Computed values

At the PBE level, CdS₃Zn₂ (P3m1) (uniaxially strained by -1.5% along [112̄0]) shows an energy relative to the unstrained structure of 1.288 meV per atom and a uniaxial stress σ (positive in tension) of -1.075 GPa.
At the MACE-MPA-0 (machine-learned potential) level, CrB-type BNi shows an atomic volume of 7.9 A^3/atom. Experiment gives it a volume of 8.02 Å³/atom (diffraction).